Ba2SnTiO6 (space group Fm-3m) was studied in rigid-ion Morse (force field) (remark: without LO-TO splitting), where its highest Γ-point phonon frequency equals 797 cm^-1.
Within TPSS, hexagonal WC (space group P$\bar{6}$m2, No. 187) (remark: doubtful: it includes the strain energy of another functional's geometry) is found to have a formation energy per atom of -0.23 eV/atom. In the lab, it shows a formation enthalpy of -38 kJ/mol (298 K).
10H-ZnS (started as P63mc) was studied in WC, where its formation energy per atom equals -0.76 eV/atom. As measured, ZnS (sphalerite, F-43m) has a formation enthalpy of -205.98 kJ/mol (298.15 K).
Within PET-OMat-S (machine-learned potential), V6CoNi (space group Pm-3) (+3% uniaxial strain along [001]) is found to have a volume of 12.8 Å³/atom.
zuktamrurite (FeP$_2$) (+4.5% biaxial strain in the (001) plane) was studied in DFT (PBEsol), where its lowest optical phonon frequency at Γ (imaginary shown as negative) equals 195.4 cm^-1.
Within DFT (PBEsol), trigonal Hf1 N3 Nb2 (space group P$\bar{3}$m1, No. 164) is found to have a formation energy per atom of -1.43 eV/atom.
trigonal Al2 Ga1 N4 Y1 (space group P3m1, No. 156) (on the lattice of InGaAl2N4) was studied in DFT (PBE), where its mean distance to the closest neighbouring atom equals 1.940 Å and its mean bond length between the Y site and its 4 nearest neighbours equals 2.161 Å.
hcp Li (space group P6$_3$/mmc, No. 194) (+5.4% shear strain between [11-20] and [1-100]) was studied in DFT (PBEsol), where its electronic density of states near the Fermi level (within about 0.2 eV) equals 0.486 states/eV per atom and its average electron speed at the Fermi level equals 7.643 10⁵ m/s.
rhombohedral C3 Zn4 (space group R$\bar{3}$m, No. 166) was studied in DFT (PBE), where its volume equals 12.6 Å³/atom.
Within revPBE, Cu2TlS2 (space group I4/mmm) is found to have a volume of 21.0 Å³/atom. In the lab, Cu2TlS2 (I4/mmm) shows a volume of 19.09 Å³/atom (diffraction).
Within BLYP, monoclinic O4 Si1 Zr1 (space group P2, No. 3) is found to have a formation energy per atom of -3.08 eV/atom. Experiment gives O4 Si1 Zr1 (zircon, I41/amd) a formation enthalpy of -2033.4 kJ/mol (298 K).
C14 Laves phase TiFe$_2$ (+2.4% uniaxial strain along [0001]) was studied in DFT (PBE) (remark: doubtful), where its ⟨ε$_⊥$⟩ equals -0.584 %.